{"compound": "potassium tin bromide (K₆SnBr₈)", "space_group": "R3̄", "method": "r²SCAN+rVV10", "nearest neighbours (Sn–Br) [Å]": 2.98, "nearest neighbours (K–Br) [Å]": 3.26}
{"compound": "silver chromium sulfide (AgCr₅S₈)", "space_group": "P2₁/m", "method": "r2SCAN", "largest spin moment within a sphere [μB]": 2.68}
{"compound": "lanthanum iron chloride (La₆FeCl₁₁)", "space_group": "C2/m", "method": "r²SCAN+rVV10", "distance to the next valence band of its spin [eV]": 0.18}
{"compound": "sodium lanthanum cadmium telluride (NaLaCdTe₃)", "space_group": "Cmcm", "method": "r²SCAN+rVV10", "energy above hull [meV/atom]": 56, "cohesive energy [eV/atom]": 3.58, "density [g/cm³]": 5.41, "formation energy with spin-orbit coupling [eV/atom]": -1.207}
{"compound": "LaNi2GaSi", "space_group": "P4/nmm", "method": "r2SCAN", "states at the Fermi level [per eV per atom]": 0.78}
{"compound": "gadolinium niobium oxide (GdNbO₄)", "space_group": "C2/c", "method": "HSE06", "calculated least direct gap [eV]": 5.37, "measured": "band gap 4.93 eV (monoclinic fergusonite, powder, UV-vis diffuse reflectance)"}
{"compound": "lead manganese plutonium oxide (PbMnPuO₅)", "space_group": "P1̄", "method": "r²SCAN+U", "nearest neighbours (Pu–O) [Å]": 1.96, "nearest neighbours (Mn–O) [Å]": 1.98, "nearest neighbours (Pb–O) [Å]": 2.33}
{"compound": "sodium lanthanum protactinium oxide (NaLa₂PaO₆)", "space_group": "R3", "method": "r²SCAN + SOC", "valence spin splitting [meV]": 83, "conduction spin splitting [meV]": 57}
{"compound": "intermetallic ZrZn₁₂", "space_group": "I4/mmm", "method": "r2SCAN", "bulk modulus [GPa]": 107}
{"compound": "rubidium lithium protactinium sulfide (Rb₂Li₂PaS₄)", "space_group": "C2/m", "method": "r²SCAN+rVV10", "sizes of spin moments (with spin-orbit coupling, Pa) [μB]": 0.85}
{"compound": "KBa2AsO", "space_group": "P4/mmm", "method": "r²SCAN+rVV10", "mean electron mass [m_e]": 0.26}
{"compound": "potassium gallium iodide (K₂GaI₅)", "space_group": "I4mm", "method": "r²SCAN+rVV10 shifted to the HSE06 gap", "refractive index at long wavelengths": 2.02, "electronic permittivity": 4.09, "refractive index at 589 nm": 2.23, "birefringence at long wavelengths": 0.181, "birefringence at 589 nm": 0.337, "onset of direct absorption at 1 per μm [eV]": 2.31}
{"compound": "scandium molybdenum silicide (Sc₂Mo₄Si₅)", "space_group": "Ibam", "method": "r2SCAN", "nearest neighbours (Si–Si) [Å]": 2.41, "nearest neighbours (Mo–Si) [Å]": 2.45, "nearest neighbours (Mo–Mo) [Å]": 2.56, "nearest neighbours (Sc–Si) [Å]": 2.71}
{"compound": "intermetallic Ca₄Al₂Sn₅", "space_group": "P2/m", "method": "r2SCAN", "energy of formation [eV/atom]": -0.5}
{"compound": "BaPt3GeSi", "space_group": "Cmcm", "method": "r2SCAN", "energy of formation [eV/atom]": -0.8}
{"compound": "bismuth vanadium oxide (BiVO₄)", "space_group": "Cmcm", "method": "r²SCAN shifted to the HSE06 gap", "refractive index at 589 nm (along a)": 2.25, "refractive index at 589 nm (along b)": 2.24, "refractive index at 589 nm (along c)": 2.32, "measured": "BiVO4 (phase not stated): refractive index 2.45 (at 670 nm, mean index), refractive index 2.45 (single crystal, at 670 nm, mean refractive index)"}